DFT results

We ran DFT-LDA on NaCl-type SnSe and found that its longitudinal speed of sound in a polycrystal is 4.085 km/s, its transverse speed of sound in a polycrystal is 2.331 km/s and its elastic Debye temperature is 261.9 K. Measurements on SnSe (Pnma) find a longitudinal speed of sound of 2730 m/s (ultrasonic pulse echo), a transverse speed of sound of 1250 m/s (ultrasonic pulse echo) and a Debye temperature of 189 K (polycrystal, calorimetric, T^3 term of the low-temperature heat capacity).
We ran vdW-DF on Ta2Ag [Cmmm] (remark: doubtful: it includes the strain energy of another functional's geometry) and found that its formation energy is 0.4 eV/atom.
When hexagonal Sr3Co11B4 [P6/mmm] is calculated with DFT (PBE), the largest spin moment on one atom is 1.830 μB.
We ran PET-OMAD-S (machine-learned potential) on Nb2S5 [I4/mmm] (remark: without LO-TO splitting) and found that its highest zone-center phonon frequency is 499 cm-1.
When orthorhombic NbTi3Si4 [Pmmm] is calculated with PET-MAD-S 1.6 (machine-learned potential), the formation energy is -0.5 eV/atom.
We ran DFT (PBEsol) on RbTaO3 [Pm-3m] (remark: doubtful: it includes the strain energy of another functional's geometry) and found that its energy relative to the Amm2 structure is 0.42 meV/atom.
When trigonal Sr3ZrTiRuO9 [P3m1] (-2.4% strain applied along the [0001] axis) is calculated with r2SCAN meta-GGA, the density of states within about 0.4 eV of the Fermi level is 0.155 states/eV per atom, the spin polarisation near the Fermi level is -99.01 % and the largest spin moment on one atom is 1.110 μB.
We ran WC on D023 MnPd3 [I4/mmm] and found that its calculated band gap is 0.0 eV.
We ran DFT (PBE) on Sc3GaN4 [P4/mmm] and found that its formation energy is -1.4 eV/atom.
When monoclinic Ba2Bi2O5 [P21/c] ((001) in-plane biaxial strain of -2.4%) is calculated with DFT (PBE), the mean electron effective mass is 0.72 m_e.
When trigonal TaWC [P3m1] is calculated with r2SCAN meta-GGA, the density of states within about 0.2 eV of the Fermi level is 0.319 states/eV per atom and the mean Fermi velocity is 6.947 10⁵ m/s.
When monoclinic ordered Zr0.25Hf0.75O2 [Cm] is calculated with SevenNet-l3i5 (machine-learned potential) (remark: without LO-TO splitting), the highest zone-center phonon frequency is 760 cm-1.
When hexagonal PdS2 [P63/mmc] is calculated with PBE+D3(BJ), the energy relative to the Pbca structure is 383.6 meV/atom.
We ran DFT (PBEsol) on monoclinic Hf2TiGeO8 [P2] (under uniaxial strain of +1.5% in the [001] direction, other dimensions fixed) and found that its energy relative to the unstrained cell is 1.664 meV/atom and its uniaxial stress, positive in tension is 3.220 GPa.
When orthorhombic FeCoNi2 [Pmma] ((001) in-plane biaxial strain of +1.6%) is calculated with DFT (PBEsol), the net magnetic moment is 1.4 μB/atom.
We ran DFT (PBEsol) on Sc2AlN3 [C2/m] and found that its hole mass (harmonic mean over directions) is 0.439 m_e.